Simulation summary

Task: estimate the PBEsol result for hafnium titanium carbide (Hf2TiC3) (space group No. 164).
Answer: lattice constant a 3.194 Å, lattice constant c 7.785 Å, density 10.64 g/cm³ and mean distance to the nearest neighbour 2.243 Å

Task: estimate the r²SCAN+rVV10 result for TiZrBr3Cl3 (space group No. 157).
Answer: density of states within about 0.2 eV of the Fermi level 0.385 states/eV per atom, spin polarisation near the Fermi level 79.15 % and largest spin moment on one atom 0.479 μB

Task: estimate the PET-OMat-S (machine-learned potential) result for orthorhombic perovskite NbRbO3 (under biaxial strain of -4.5% in the (001) plane).
Answer: volume 13.9 Å³ per atom
As measured, unstrained NbRbO3 (Amm2) has a volume of 13.63 Å³/atom (300 K, diffraction).

Q: What does MACE-MPA-0 (machine-learned potential) give for CuCdZn2O4 (space group Pm)?
A: The volume is 14.2 Å³ per atom.

Q: What does GW (G0W0 from PBE) give for gallium aluminum nitride (GaAlN2) (space group No. 156)?
A: The theoretical band gap is 4.31 eV.

Q: What does PBE+D3(BJ) give for tantalum molybdenum sulfide (TaMo3S8) (space group No. 44)?
A: The density of states within about 0.4 eV of the Fermi level is 0.229 states/eV per atom.

Q: What does PBE give for cesium bismuth tantalum chloride (Cs4BiTaCl12) (space group No. 166) (under biaxial strain of +0.5% in the (0001) plane) (remark: doubtful: the result may have an error that comes from the set-up or the analysis)?
A: The electron effective mass is 5.16 electron masses.

Q: What does PBE give for rhombohedral Bi (space group No. 166)?
A: The volume is 36.9 Å³ per atom.
When it is measured, the volume is 34.99 Å³/atom (4 K, diffraction).

Task: estimate the LDA result for vanadium zirconium carbide (VZrC2) (space group No. 123) (cell parameters taken from HfZrC2).
Answer: magnetic moment 0.00 μB per atom

Task: estimate the SevenNet-l3i5 (machine-learned potential) result for scandium lead tantalum oxide (ScPb2TaO6) (space group No. 38) (under biaxial strain of +1.2% in the (010) plane).
Answer: volume 14.5 Å³ per atom

Q: What does SevenNet-0 (machine-learned potential) give for Na2Se (space group P63/mmc) (on the lattice of Na2S)?
A: The bulk modulus is 43 GPa.

Task: estimate the PBE result for intermetallic ZrZn2In (space group No. 123).
Answer: volume 18.6 Å³ per atom

Q: What does HSE06 give for Zr5Se6Te4 (space group No. 156)?
A: The theoretical band gap is 0.00 eV.

Task: estimate the PBEsol result for intermetallic VFeNi6 (space group No. 225).
Answer: largest spin moment on one atom 3.034 μB

Q: What does PBEsol give for cadmium mercury selenide (CdHgSe2) (space group No. 8)?
A: The shear modulus (Hill average) is 14.60 GPa, the Young's modulus (Hill average) is 40.03 GPa, the Poisson's ratio (Hill average) is 0.371, the longitudinal speed of sound in a polycrystal is 3.220 km/s, the transverse speed of sound in a polycrystal is 1.459 km/s and the elastic Debye temperature is 160.3 K.

Q: What does PBEsol+D3(BJ)-ATM give for MoWS2Se2 (space group No. 187)?
A: The hole mass (harmonic mean over directions) is 0.699 m_e, the shear modulus (Hill average) is 56.27 GPa, the Young's modulus (Hill average) is 134.2 GPa, the elastic constant C11 is 239.2 GPa and the elastic constant C12 is 49.78 GPa.